Simulation summary

In2ZrCl6 (indium zirconium chloride) (R-3) by r2SCAN+rVV10 -> volume 27.2 Å³ per atom
ZrBr2Cl (Amm2) by HSE06+D3 -> volume 31.7 Å³ per atom
Cs3RbRhO4 (cesium rubidium rhodium oxide) (Cm) by GGA-PBEsol -> volume 23.0 Å³ per atom
Fe4Cu3Pt2 intermetallic (Imm2) by HSE -> volume 13.3 Å³ per atom
WAlO4 (tungsten aluminum oxide) (Cmmm), +1.5% uniaxial deformation along [010] by GGA-PBEsol -> volume 10.0 Å³ per atom [lab value: unstrained WAlO4 (C2/m): volume 9.78 Å³/atom (diffraction)]
ilmenite SnZnO3, +1% uniaxial deformation along [0001] by rigid-ion Morse (force field) -> volume 11.3 Å³ per atom
Ge8SiC7 (P3m1) by GFN1-xTB (tight binding) (remark: doubtful: it relaxed to a cell whose proportions differ from the given one's by over 8%) -> volume 14.3 Å³ per atom
Pt3Zn4 intermetallic (R-3m) by r2SCAN+rVV10 -> volume 15.1 Å³ per atom